First-principles data

LaCoH<sub>6</sub> (R-3m) by DFT (PBEsol) -> elastic constant C33 120.5 GPa, elastic constant C44 45.90 GPa, Poisson's ratio (Hill average) 0.229, longitudinal speed of sound in a polycrystal 5.249 km/s, transverse speed of sound in a polycrystal 3.114 km/s, elastic Debye temperature 513.3 K
LaFeGa<sub>5</sub> (P4/mmm) by HSE03 (remark: not the ground state; doubtful) -> elastic constant C33 155.2 GPa, elastic constant C44 57.37 GPa, Poisson's ratio (Hill average) 0.230, longitudinal speed of sound in a polycrystal 4.822 km/s, transverse speed of sound in a polycrystal 2.857 km/s, elastic Debye temperature 355.4 K
Mg2LaAs2 (P-3m1) by r2SCAN meta-GGA -> elastic constant C33 111.7 GPa, elastic constant C44 52.84 GPa, Poisson's ratio (Hill average) 0.241, longitudinal speed of sound in a polycrystal 5.125 km/s, transverse speed of sound in a polycrystal 2.995 km/s, elastic Debye temperature 342.6 K
CuNiIn<sub>3</sub> (P3m1) by DFT (PBEsol) -> elastic constant C33 212.7 GPa, elastic constant C44 48.00 GPa, Drude plasma energy (mean over directions) 5.682 eV, Drude plasma energy (in the basal plane) 6.058 eV, Drude plasma energy (along c) 4.844 eV, resistivity times mean free path, ρλ (mean over directions) 15.55 10⁻¹⁶ Ω m²
Zr2TiSe3Te3 (P3m1) by r²SCAN+rVV10 -> elastic constant C33 37.88 GPa, elastic constant C44 12.51 GPa, Poisson's ratio (Hill average) 0.214
TaHfW<sub>4</sub>Mo<sub>2</sub> (P-4m2) by DFT (PBEsol) -> elastic constant C33 437.4 GPa, elastic constant C44 99.93 GPa, Poisson's ratio (Hill average) 0.317, longitudinal speed of sound in a polycrystal 5.006 km/s, transverse speed of sound in a polycrystal 2.594 km/s, elastic Debye temperature 341.6 K
BaSrPdSi (R3m) by DFT (PBEsol) -> elastic constant C33 23.76 GPa, elastic constant C44 2.14 GPa, Drude plasma energy (mean over directions) 2.474 eV, Drude plasma energy (in the basal plane) 2.954 eV, Drude plasma energy (along c) 0.955 eV, resistivity times mean free path, ρλ (mean over directions) 34.36 10⁻¹⁶ Ω m²
MgAu<sub>2</sub>Al (P6<sub>3</sub>/mmc) by HSE06 hybrid DFT -> elastic constant C33 175.6 GPa, elastic constant C44 43.55 GPa, Poisson's ratio (Hill average) 0.301, longitudinal speed of sound in a polycrystal 4.090 km/s, transverse speed of sound in a polycrystal 2.184 km/s, elastic Debye temperature 277.3 K
quartz (silicon(IV) oxide) (P3<sub>2</sub>21) by DFT (PBEsol) -> elastic constant C33 88.44 GPa, elastic constant C44 52.42 GPa, Poisson's ratio (Hill average) 0.038, longitudinal speed of sound in a polycrystal 5.646 km/s, transverse speed of sound in a polycrystal 3.914 km/s, elastic Debye temperature 540.3 K; vs measured: C33 = 107.2 GPa (alpha quartz, single crystal), C44 = 57.8 GPa (α (trigonal), single crystal, 298 K), Poisson's ratio = 0.08 (quartz, isotropic mean value for mineral), longitudinal speed of sound = 6000 m/s (quartz, average over directions), transverse speed of sound = 4.09 km/s (295 K, Voigt-Reuss-Hill average of measured elastic constants), Debye temperature = 572 K (α, calorimetric, from low-temperature specific heat)
MoPd<sub>4</sub> (I4/m) by HSE06 hybrid DFT -> elastic constant C33 293.9 GPa, elastic constant C44 113.7 GPa, Poisson's ratio (Hill average) 0.335, longitudinal speed of sound in a polycrystal 5.272 km/s, transverse speed of sound in a polycrystal 2.625 km/s, elastic Debye temperature 358.2 K
Ir<sub>2</sub>PtAl<sub>4</sub> (R-3m) by DFT (PBEsol) -> elastic constant C33 292.9 GPa, elastic constant C44 85.46 GPa, Poisson's ratio (Hill average) 0.292, longitudinal speed of sound in a polycrystal 5.358 km/s, transverse speed of sound in a polycrystal 2.903 km/s, elastic Debye temperature 392.1 K
Zr<sub>4</sub>PdAg (I422) by DFT (PBEsol) -> elastic constant C33 194.1 GPa, elastic constant C44 25.32 GPa, Poisson's ratio (Hill average) 0.423, longitudinal speed of sound in a polycrystal 4.378 km/s, transverse speed of sound in a polycrystal 1.601 km/s, elastic Debye temperature 199.4 K
Sc<sub>3</sub>PdAg<sub>2</sub> (P4/mmm) by DFT (PBEsol) -> elastic constant C33 125.0 GPa, elastic constant C44 45.23 GPa, Drude plasma energy (mean over directions) 5.077 eV, Drude plasma energy (in the basal plane) 5.335 eV, Drude plasma energy (along c) 4.517 eV, resistivity times mean free path, ρλ (mean over directions) 9.683 10⁻¹⁶ Ω m²
WRh (P4/nmm) by HSE06 hybrid DFT -> elastic constant C33 339.8 GPa, elastic constant C44 136.3 GPa, Poisson's ratio (Hill average) 0.355, longitudinal speed of sound in a polycrystal 5.202 km/s, transverse speed of sound in a polycrystal 2.466 km/s, elastic Debye temperature 337.2 K
Hf<sub>2</sub>PdAl<sub>3</sub> (R-3m) by DFT (PBEsol) -> elastic constant C33 274.3 GPa, elastic constant C44 80.96 GPa, Poisson's ratio (Hill average) 0.247, longitudinal speed of sound in a polycrystal 5.331 km/s, transverse speed of sound in a polycrystal 3.092 km/s, elastic Debye temperature 399.8 K
Ni<sub>5</sub>SiAs (P4/mmm) by HSE03 -> elastic constant C33 257.7 GPa, elastic constant C44 93.53 GPa, Poisson's ratio (Hill average) 0.347, longitudinal speed of sound in a polycrystal 5.975 km/s, transverse speed of sound in a polycrystal 2.893 km/s, elastic Debye temperature 428.6 K
CsInS2 (I-4m2) by DFT (PBEsol) -> elastic constant C33 55.87 GPa, elastic constant C44 20.77 GPa, Poisson's ratio (Hill average) 0.269, longitudinal speed of sound in a polycrystal 3.639 km/s, transverse speed of sound in a polycrystal 2.047 km/s, elastic Debye temperature 221.8 K
BaPtIn<sub>5</sub> (P4/mmm) by DFT (PBEsol) -> elastic constant C33 90.16 GPa, elastic constant C44 29.28 GPa, Poisson's ratio (Hill average) 0.262, longitudinal speed of sound in a polycrystal 3.431 km/s, transverse speed of sound in a polycrystal 1.947 km/s, elastic Debye temperature 219.1 K
BaPdGeSi2 (I4mm) by DFT (PBEsol) -> elastic constant C33 135.6 GPa, elastic constant C44 56.97 GPa, Drude plasma energy (mean over directions) 4.793 eV, Drude plasma energy (in the basal plane) 5.298 eV, Drude plasma energy (along c) 3.577 eV, resistivity times mean free path, ρλ (mean over directions) 16.52 10⁻¹⁶ Ω m²
Ni<sub>2</sub>ScGe<sub>2</sub> (I4/mmm) by DFT (PBEsol) -> elastic constant C33 217.0 GPa, elastic constant C44 53.43 GPa, Drude plasma energy (mean over directions) 4.751 eV, Drude plasma energy (in the basal plane) 4.128 eV, Drude plasma energy (along c) 5.800 eV, resistivity times mean free path, ρλ (mean over directions) 9.283 10⁻¹⁶ Ω m²
W2SnMoS8 (P3m1) by rVV10 -> elastic constant C33 53.72 GPa, elastic constant C44 2.93 GPa, Poisson's ratio (Hill average) 0.320
LuInN2 (I41/amd) by r2SCAN meta-GGA -> elastic constant C33 322.8 GPa, elastic constant C44 132.7 GPa, Poisson's ratio (Hill average) 0.242, longitudinal speed of sound in a polycrystal 5.771 km/s, transverse speed of sound in a polycrystal 3.367 km/s, elastic Debye temperature 471.2 K
NaBaTeF (P4/nmm) by DFT (PBEsol) -> elastic constant C33 43.22 GPa, elastic constant C44 23.10 GPa, Poisson's ratio (Hill average) 0.280, longitudinal speed of sound in a polycrystal 3.528 km/s, transverse speed of sound in a polycrystal 1.949 km/s, elastic Debye temperature 216.4 K
Ti<sub>3</sub>C<sub>2</sub>N (P-3m1) by DFT (PBEsol) -> elastic constant C33 549.5 GPa, elastic constant C44 217.8 GPa, Drude plasma energy (mean over directions) 5.098 eV, Drude plasma energy (in the basal plane) 5.422 eV, Drude plasma energy (along c) 4.380 eV, resistivity times mean free path, ρλ (mean over directions) 12.37 10⁻¹⁶ Ω m²